DFT (PBEsol) gives the Fe-Co compound Fe2Co [Fmmm] an E_f of 0.0 eV per atom.
MACE-MPA-0 (machine-learned potential) predicts that MnP-type PtGe [Pnma] has an E_f of -0.5 eV per atom. In the lab, it shows a formation enthalpy of -91 kJ/mol (by direct synthesis calorimetry).
MS2 predicts that Ca2Mg4AsBi3 [P3m1] (remark: doubtful: it includes the strain energy of another functional's geometry) has an E_f of -0.6 eV per atom.
DFT (PBEsol) gives Ti2VCN2 [P3m1] an E_f of -1.4 eV per atom.
PET-MAD-S 1.6 (machine-learned potential) predicts that Ga2AlBAs4 [Pm] has an E_f of -0.3 eV per atom.
DFT (PBE) gives Ga3Al3Sb5P [Cm] (remark: doubtful: it includes the strain energy of another functional's geometry) an E_f of -0.2 eV per atom.
WC predicts that the Hf-Ti-Ni-Sn compound HfTiNi2Sn2 [Pmn21] (remark: doubtful: it includes the strain energy of another functional's geometry) has an E_f of -0.6 eV per atom.
r²SCAN+D4 predicts that a sheet of In4Se3S [Cm] (1 layer) (remark: doubtful: it includes the strain energy of another functional's geometry) has an E_f of -0.6 eV per atom.
r2SCAN meta-GGA predicts that H2Zn4AsPO10 [P1] (remark: doubtful: it includes the strain energy of another functional's geometry) has an E_f of -1.7 eV per atom.
PBE+D3(BJ) gives Al8Te2Se3S3 [P3m1] an E_f of -0.6 eV per atom.
DFT (PBEsol) gives the tantalum tungsten titanium carbide Ta2W2TiC5 [I4/mmm] an E_f of -0.4 eV per atom.
DFT-LDA gives InGaBN3 [P63/m] (remark: doubtful: it includes the strain energy of another functional's geometry) an E_f of -0.4 eV per atom.
MS2 gives the titanium niobium silicide TiNbSi4 [P21/m] (remark: doubtful: it includes the strain energy of another functional's geometry) an E_f of -0.4 eV per atom.
DFT (PBE) predicts that the Mo-Rh compound MoRh [P-6m2] (remark: doubtful: it includes the strain energy of another functional's geometry) has an E_f of -0.1 eV per atom.
PBE+D3(BJ) predicts that the tin lead germanide Sn2Pb3Ge5 [C2] (remark: doubtful: it includes the strain energy of another functional's geometry) has an E_f of 0.2 eV per atom.
DFT (PBEsol) predicts that LuGaO3 [P63/mmc] has an E_f of -2.9 eV per atom.
rev-vdW-DF2 gives In2GaSeS3 [P3m1] an E_f of -0.5 eV per atom.
DFT (PBEsol) gives SrCaF4 [R-3m] an E_f of -4.0 eV per atom.
r2SCAN meta-GGA gives the Ta-W compound Ta3W5 [Pmmm] an E_f of -0.1 eV per atom.
DFT (PBE) predicts that Ga2PSb [R-3m] has an E_f of 0.0 eV per atom.
PET-MAD-S 1.6 (machine-learned potential) predicts that MgZnSSe [P3m1] has an E_f of -1.2 eV per atom.
PET-MAD-S 1.6 (machine-learned potential) gives cementite-type Pd3P an E_f of -0.5 eV per atom.
PBE+D3(BJ) gives HfZrSe4 [C2/m] an E_f of -1.3 eV per atom.
SCAN predicts that Hf2PbSi3N8 [C2] (remark: doubtful: it includes the strain energy of another functional's geometry) has an E_f of -0.9 eV per atom.
PBE+D3(BJ) gives a 2D sheet of Hf3Se5Te [R3] (layer count 1) an E_f of -1.1 eV per atom.
PET-OMAD-S (machine-learned potential) predicts that Cd3ZnS2Se2 [Cm] has an E_f of -0.6 eV per atom.
r2SCAN meta-GGA gives LuSc3S4 [Pm-3m] an E_f of -2.1 eV per atom.
r2SCAN meta-GGA predicts that the magnesium zinc oxide MgZn3O4 [Pm] has an E_f of -2.0 eV per atom.
AM05 predicts that NiAsP [Pca21] (remark: doubtful: it includes the strain energy of another functional's geometry) has an E_f of -0.4 eV per atom.
DFT (PBE) predicts that spinel Si3N4 (remark: doubtful) has an E_f of -0.9 eV per atom. As measured, it has a formation enthalpy of -776 kJ/mol (powder, oxide melt drop solution calorimetry).
DFT-LDA predicts that the indium gallium aluminum phosphide In2GaAl2P5 [R3m] (remark: doubtful: it includes the strain energy of another functional's geometry) has an E_f of -0.4 eV per atom.
DFT (PBEsol) gives a 2D sheet of hafnium zirconium tin selenide Hf3ZrSn4Se16 an E_f of -0.8 eV per atom.